DFT results

EuCoTl (Pnma)
functional: PBE+U
largest spin moment on one atom: 6.780 μB

La2CoAlO6 (No. 123), under biaxial strain of +2% in the (100) plane, other dimensions fixed
functional: rSCAN
largest spin moment on one atom: 1.878 μB

ilmenite cobalt metastannate, same cell size and shape as MnSnO3
functional: DFT (PBEsol)
largest spin moment on one atom: 2.515 μB

CuMnO2 (P-1), at 2.5 GPa
functional: LAK
largest spin moment on one atom: 3.669 μB
measured: CuMnO2 (triclinic, magnetically ordered, P-1) at ambient pressure: ordered moment = 3.05 μB (powder, for Mn, earlier neutron diffraction)

CsRb2CrF7 (P4/mbm)
functional: DFT (r2SCAN)
largest spin moment on one atom: 1.960 μB

MnP2F12 (I-42d)
functional: DFT (r2SCAN)
largest spin moment on one atom: 4.670 μB

cobalt(II) niobate (CoNb2O6) (No. 136)
functional: DFT (PBEsol)
largest spin moment on one atom: 2.518 μB

Sr2NiAlO5 (Ima2)
functional: PBE+U
largest spin moment on one atom: 1.600 μB